Computed values

1. (11-20)-oriented Au1 Rb1 Te1 surface in P6_3/mmc, 7.0-Å-thick slab: HSE12s theoretical minimum direct band gap 2.178 eV
2. (111)-oriented H6 Li2 Pt1 surface in Fm-3m, 3.8-Å-thick slab: TASK electron affinity 1.59 eV
3. (100)-oriented Cu2 Ge2 U1 surface in I4/mmm, 7.9-Å-thick slab: DFT (PBEsol) average nearest-neighbor distance 2.505 Å, film thickness t from the outermost nuclear positions 6.279 Å, min. internuclear distance 2.370 Å
4. Ga1 La4 Sn3 in Pmm2, Pb atom occupying a Sn lattice site (Pb_Sn) (site 2 of 3), site fraction 1/12: WC (remark: doubtful: it includes the strain energy of another functional's geometry) substitution energy 0.47 eV
5. Al3 Cu1 Ni1 in R3m: EAM (force field) (remark: doubtful: it relaxed to a cell whose proportions differ from the given one's by over 8%) lowest q = 0 optical phonon frequency ν_opt (minus sign if imaginary) 60.68 cm⁻¹
6. In1 O8 V2 Y1 in I-4m2, Ti atom occupying a vanadium lattice site (Ti_V) (site 2 of 2), site fraction 1/8: DFT (PBEsol) theoretical width of the largest electronic gap close to EF 2.542 eV, theoretical E_LUMO − E_HOMO 0.016 eV
7. Mn1 S4 Y2 in I4_1/amd, Zr atom occupying an Y lattice site (Zr_Y), site fraction 1/8: DFT (PBEsol) (remark: doubtful: the moment doesn't fit the electron count, so bands are partly filled on this k-mesh) net spin magnetic moment per cell 19.22 μB, largest local magnetic moment (spin contribution) 4.135 μB
8. Bi2Sb2Te3 in R-3m, Pb substituting for Bi, 1 in 8: HSE06 hybrid DFT theoretical E_LUMO − E_HOMO 0.000 eV
9. (010)-oriented Ag1 Sb1 Se1 surface in Pnma, 4.3-Å-thick slab: HISS+SOC theoretical minimum direct band gap 0.900 eV
10. Au1 Sn1 in Pm-3m: r2SCAN meta-GGA a 3.520 Å, ρ_calc 12.02 g/cm³, average nearest-neighbor distance 3.049 Å, min. internuclear distance 3.049 Å; vs experiment: Au1 Sn1 (P63/mmc): density 11.833 g/cm³ (287.8 K, specific gravity of alloy at this composition)
11. YAlO3 perovskite, Mo atom occupying an Al lattice site (Mo_Al), site fraction 1/8: HISS theoretical width of the largest electronic gap close to EF 4.334 eV, theoretical E_LUMO − E_HOMO 4.334 eV, net spin magnetic moment per cell 3 μB
12. Nb1 Pt1 Si1 in Pnma, Ag atom occupying a Pt lattice site (Ag_Pt), site fraction 1/8: HSE06 hybrid DFT (remark: doubtful: it includes the strain energy of another functional's geometry) substitution energy 2.49 eV
13. Pb5 S1 Se2 Te2 in Immm: DFT (PBEsol) lowest q = 0 optical phonon frequency ν_opt (minus sign if imaginary) -55.93 cm⁻¹
14. HfTi4Se8Te2 in P-3m1, Zr substituting for Ti (site 1 of 2), 1 in 12: r2SCAN+D3(BJ) a 3.633 Å, unit cell dimension c 30.92 Å, ⟨d⟩ from the doped site to its 6 NNs 2.663 Å, ΔV_atom/V_atom 1.250 %
15. Co1 La4 Te2 in I4/mmm: DFT (PBEsol) lowest q = 0 optical phonon frequency ν_opt (minus sign if imaginary) 46.81 cm⁻¹
16. Cr1 Hf2 Rh1 in P4/mmm, neutral missing Cr atom (V_Cr), 32-atom simulation cell: DFT (PBEsol) density of states within about 0.4 eV of the Fermi energy 0.833 states/eV per atom, spin polarization near EF -32.24 %, net spin magnetic moment per cell 6.852 μB, largest local magnetic moment (spin contribution) 1.741 μB
17. Cr1 Mn1 Ni4 in Amm2: MACE-MPA-0 (machine-learned potential) K0 143 GPa
18. YNi2Ge, (10-10) film, about 10 Å thick (on the ordered crystal's own axes), with Au for the outermost Ni: r2SCAN meta-GGA theoretical bandgap 0.00 eV
19. Al3 Ba1 Zn1 in I-4m2: MACE-MPA-0 (machine-learned potential) lowest q = 0 optical phonon frequency ν_opt (minus sign if imaginary) 51.36 cm⁻¹
20. Ga2 Mn3 Si1 Tb3 in P31m, Al atom occupying a Ga lattice site (Al_Ga), site fraction 1/6: DFT (PBEsol) a 6.929 Å, unit cell dimension c 3.903 Å, ⟨d⟩ from the doped site to its 9 NNs 2.868 Å, ΔV_atom/V_atom 0.393 %
21. Ir1 Ru1 Sc1 Zr1 in F-43m: r2SCAN meta-GGA density of states within about 0.4 eV of the Fermi energy 0.298 states/eV per atom
22. Cl5 Fr2 Mo1 O1 in I4mm, neutral missing O atom (V_O), 36-atom simulation cell: SOGGA net spin magnetic moment per cell 5.992 μB, largest local magnetic moment (spin contribution) 2.357 μB
23. (001)-oriented Ge1 Ir1 Ti1 surface in Pnma, 14.7-Å-thick slab: DFT (PBEsol) E_vac − EF 4.22 eV
24. Zn2SiO4-II, Cu atom occupying a Si lattice site (Cu_Si), site fraction 1/4: BEEF-vdW net spin magnetic moment per cell 3 μB, largest local magnetic moment (spin contribution) 0.961 μB
25. Ag4 Au1 Pd1 in C2/m: mBEEF density of states within about 0.4 eV of the Fermi energy 0.277 states/eV per atom
26. Au3 Hf2 Pd1 in P4mm, Zr atom occupying a Hf lattice site (Zr_Hf) (next to 9 Au and 1 Pd), site fraction 1/8: r2SCAN+SOC density of states within about 0.4 eV of the Fermi energy 0.281 states/eV per atom
27. Nb2 Pt1 S4 Se2 in C2/m, 2D slab, 1 layer thick: DFT (PBEsol) density of states within about 0.2 eV of the Fermi energy 0.189 states/eV per atom
28. beta-TeO3, vanadium atom occupying a Te lattice site, site fraction 1/8: r2SCAN+D3(BJ) theoretical width of the largest electronic gap close to EF 2.121 eV, theoretical E_LUMO − E_HOMO 0.000 eV; vs experiment: undoped TeO3 (R-3c): band gap 3.1 eV (reanalysis of a published diffuse reflectance spectrum)
29. (010)-oriented Ag1 Ga1 Se3 Zn1 surface in Cm, 4.0-Å-thick slab: DFT (PBEsol) electron affinity 3.68 eV
30. Cs3 O4 Os1 in I4/mmm, neutral missing O atom (V_O), 32-atom simulation cell: r2SCAN meta-GGA density of states within about 0.4 eV of the Fermi energy 0.218 states/eV per atom, spin polarization near EF 86.75 %, net spin magnetic moment per cell 6 μB, largest local magnetic moment (spin contribution) 0.829 μB
31. Ca2 Cu1 Pt3 in R-3m, neutral Ca-on-Pt antisite (Ca_Pt), 24-atom supercell, referenced to the pure elements: r2SCAN+SOC (remark: doubtful: it includes the strain energy of another functional's geometry) energy of formation 2.45 eV
32. Ac1 Se2 Tl1 in R-3m: BEEF-vdW directionally averaged hole effective mass (harmonic mean) 0.359 m0